{"formula": "alpha-PbO2", "sg": "Pbcn", "case": "-1.6% uniaxial strain along [001]", "xc": "hybrid DFT (HSE06)", "calculated lowest direct band-gap energy E_dir [eV]": 0.292}
{"formula": "C5H5Cl3Ti", "sg": "#11", "case": "pressurized to 1.5 GPa", "xc": "PET-OMAD-S+D3(BJ) (machine-learned potential)", "average volume per atom [Å3/atom]": 11.9, "lab value": "C5H5Cl3Ti (P21/m) at ambient pressure: volume 14.71 Å³/atom (296 K, diffraction)"}
{"formula": "Ba6SiGeO2", "sg": "#121", "case": "uniaxial strain ε = -3% along [110]", "xc": "PET-OMat-S (machine-learned potential)", "average volume per atom [Å3/atom]": 31.4}
{"formula": "gold", "sg": "#166", "xc": "DFT (r2SCAN)", "calculated bandgap [eV]": 0.00, "lab value": "Au (Fm-3m): band gap 0 eV (a metal, no gap)"}